Calculated properties

When a platinum dopant on a selenium site (Pt_Se) (site 2 of 2) in gallium selenide [#187] (dopant: Pt, 6.25%) is calculated with HSE06 hybrid DFT, the calculated largest spacing between adjacent energy levels near the Fermi level is 1.278 eV and the calculated energy gap between occupied and unoccupied states is 1.278 eV. Experiment gives undoped GaSe (P-6m2) a band gap of 2.0 eV (300 K).

We ran DFT-LDA on Sb substituting for As (site 1 of 4) in anorpiment (As2S3) [P-1] (1 in 16) (remark: doubtful: it includes the strain energy of another functional's geometry) and found that its substitution energy is -0.23 eV.

We ran PET-OMAD-S (machine-learned potential) on LiMgRh8Zn2Ga4 [#139] and found that its bulk elastic modulus is 174 GPa.

When La3Rh2NiSn3 [#189] is calculated with PET-OMat-S (machine-learned potential), the formation energy per atom is -0.82 eV/atom.